DFT results

Pb7Bi2 [P-31m], -2.4% biaxial strain in the (0001) plane, other dimensions held by DFT-PBEsol (remark: doubtful: the k-mesh, or the interpolation on it, may be too coarse) => density of states within about 0.2 eV of the Fermi energy 0.620 states/eV per atom, strain energy per atom 12.63 meV per atom, half-trace of the in-plane stress tensor (compression negative) -2.882 GPa
ZrSHCl [R3m] by rVV10 => hole effective mass (harmonic mean over directions) 0.907 m0, Hill shear modulus 25.97 GPa, Young's modulus E in the Hill approximation 65.72 GPa, C11 164.8 GPa, C12 49.38 GPa
PbMg2Cl6 [P-31m], (0001) in-plane biaxial strain of +3%, no out-of-plane cell relaxation by DFT (LDA) (remark: doubtful) => hole effective mass (harmonic mean over directions) 0.970 m0
Ti2W3Ta3 [Immm] by MACE-MPA-0 (machine-learned potential) => ΔHf -0.05 eV atom⁻¹
IrSc3O6 [R-3], (0001) in-plane biaxial strain of +0.5% by DFT-PBEsol => atomic volume 11.6 Å3/atom
IBr3 [P-1], keeping the ICl3 lattice by HSE06+D3 => mean nearest-neighbour (NN) spacing 2.594 Å, avg. 1NN shell distance (Br site) 2.688 Å
Sn2Pd2U [I4/mmm] by DFT-PBEsol => mass per unit volume 10.87 g cm⁻³, mean nearest-neighbour (NN) spacing 2.755 Å, unit-cell edge length a 4.326 Å, c lattice constant 11.24 Å, avg. NN distance at the Sn site (5 neighbors) 2.627 Å
Bi3Mg4K [P4/mmm] by r²SCAN+D3(BJ) => atomic volume 31.2 Å3/atom
CdZn3S3Se [P3m1] by DFT-PBEsol (remark: doubtful) => static dielectric constant κ 10.0
Al2W3Ti2Ta [C2] by DFT-r2SCAN => atomic volume 16.0 Å3/atom
C2HgN2Se2 [P21/c] by rVV10 => ΔHf 0.34 eV atom⁻¹
Ru2LaGeSi [I4mm], (001) in-plane biaxial strain of +2.25% by DFT-r2SCAN => density of states within about 0.2 eV of the Fermi energy 0.419 states/eV per atom, strain energy per atom 16.52 meV per atom, half-trace of the in-plane stress tensor (compression negative) 6.406 GPa
AuSr2LiO4 [P4/mmm], (001) in-plane biaxial strain of +1% by HSEsol => calculated min. direct gap 2.923 eV
Ga2In3BN6 [P3m1] by r²SCAN0 => calculated min. direct gap 1.742 eV
Au6TaSb [P4/mmm], keeping the TaPd6Sb lattice by DFT-PBEsol => calculated band gap 0.00 eV
SnPb2SiAs4 [I-4] by GLLB-SC => effective mass of electrons 0.47 m0
InNi2 [P-3m1] by PET-OMat-S (machine-learned potential) => atomic volume 13.9 Å3/atom [lab value: InNi2 (P63/mmc): volume 12.97 Å³/atom (diffraction)]
C34H22S4 [C2/m], at 1 GPa by HSE06+D3(BJ) => calculated band gap 1.12 eV
Nb5S2 [I4/mmm] by HSE06+D3(BJ) (remark: without LO-TO splitting) => ω_max(Γ) 335 cm-1
CoNi2Sn3 [P-3m1] by PET-OMat-S (machine-learned potential) (remark: without LO-TO splitting) => ω_max(Γ) 176 cm-1
Cu4Ge2TeSSe4 [Cm] by DFT-HSE06 => unit-cell edge length a 6.879 Å, b 11.83 Å, c lattice constant 13.06 Å, mass per unit volume 5.467 g cm⁻³, mean nearest-neighbour (NN) spacing 2.371 Å, lattice parameter β (conventional cell) 90.14 °
Hg2GeSiAs4 [P1] by DFT-PBEsol => density of states within about 0.4 eV of the Fermi energy 0.236 states/eV per atom
B2 AuTi, at 2.5 GPa by DFT-r2SCAN => atomic volume 17.0 Å3/atom [lab value: AuTi (Pm-3m) at ambient pressure: volume 17.23 Å³/atom (diffraction)]
Al6N4PAs [P3m1] by SevenNet-0 (machine-learned potential) (remark: doubtful: it relaxed to a cell whose proportions differ from the given one's by over 8%) => atomic volume 13.2 Å3/atom
beta-TiAl2O5 [Cmcm] by DFT-HSE06 => polycrystalline shear wave velocity 5.310 km s⁻¹, θD from the mean sound velocity 814.9 K
SnCd2Pb2Se5 [P-1] by MACE-MPA-0 (machine-learned potential) => atomic volume 26.9 Å3/atom
WV3CN2 [Imm2], (010) in-plane biaxial strain of -2.4% by DFT-r2SCAN (remark: doubtful) => strain energy per atom 30.25 meV per atom
Pt3SeS3Te2 [P3m1], P3m1 ordering, 17% unlike pairs by rev-vdW-DF2 => ΔHf -0.38 eV atom⁻¹
K2MnGeF6 [R-3] by DD-RSH-CAM => magnetic moment 0.50 Bohr magnetons per atom
TaNb3B4 [Pm-3m], +1.6% uniaxial strain along [110], other dimensions held by PET-MAD-S 1.6 (machine-learned potential) => strain energy per atom 3.832 meV per atom, uniaxial tensile stress (negative in compression) 6.181 GPa
CSe2 [Cmce], at 3 GPa by rVV10 => atomic volume 23.2 Å3/atom
HP2-SiS2 by DFT-HSE06 => calculated band gap 3.89 eV